First-principles data

When a (0001)-cut slab of Tl (thallium) (thickness of about 14 Å, with substitution of the outermost Tl by In) is calculated with DFT (LDA), the calculated band gap is 0.00 eV.
We ran DFT-PBEsol on the (11-20) surface of indium gallium phosphide In2GaP3 [P3m1] (8.1 Å thick) and found that its calculated band gap is 1.26 eV.
We ran DFT-PBEsol on Ga (gallium) [R-3m] and found that its calculated band gap is 0.00 eV. In experiments on Ga (Cmce), the band gap is 0 eV (a metal, no gap).
We ran DFT-HSE06 on Cu6In3ScGa2O12 [P-31m] and found that its calculated band gap is 1.99 eV.